Simulation summary

## Sr-åkermanite (Sr₂MgSi₂O₇) (P4̄2₁m)
HSE06 results
calculated widest gap in the density of states around EF: 6.308 eV
calculated gap between the highest occupied and lowest unoccupied levels: 6.308 eV
experimental value: optical gap 7.0 eV (roughly, between 10 K and room temperature, from the excitation spectra of Eu²⁺)

## SrCaMnO₄ (I4mm), neutral Sr vacancy defect, calculated in a cell of 28 atoms
r²SCAN+rVV10 results
calculated widest gap in the density of states around EF: 1.029 eV
calculated gap between the highest occupied and lowest unoccupied levels: 0.000 eV

## InAl2AsSb2 (P1)
HSE06 results
calculated widest gap in the density of states around EF: 0.971 eV
calculated gap between the highest occupied and lowest unoccupied levels: 0.971 eV

## WO₃ (P4̄2₁m)
HSE06 results
calculated widest gap in the density of states around EF: 2.510 eV
calculated gap between the highest occupied and lowest unoccupied levels: 2.510 eV
experimental value: WO3 (P21/c): band gap 2.8 eV (n-type)

## InGaAl₅P₇ (R3m), neutral Al vacancy defect (site 4 of 5), calculated in a cell of 42 atoms
r2SCAN results
remark: doubtful: the moment doesn't fit the electron count, so bands are partly filled on this k-mesh
calculated widest gap in the density of states around EF: 0.816 eV
calculated gap between the highest occupied and lowest unoccupied levels: 0.000 eV

## InGa7N8 (Pm), C substituting for N (site 7 of 8), 1 in 16
HSE06 results
calculated widest gap in the density of states around EF: 2.241 eV
calculated gap between the highest occupied and lowest unoccupied levels: 0.000 eV

## Pb₃Sn₃SSe₅ (P3m1), neutral Sn vacancy defect (site 2 of 3), calculated in a cell of 36 atoms
HSE06 results
calculated widest gap in the density of states around EF: 0.374 eV

## SrLa₂ZrO₆ (R3), neutral La vacancy defect (site 1 of 2), calculated in a cell of 70 atoms
GW (G0W0 from r²SCAN) results
remark: doubtful
calculated widest gap in the density of states around EF: 3.006 eV
calculated gap between the highest occupied and lowest unoccupied levels: 2.807 eV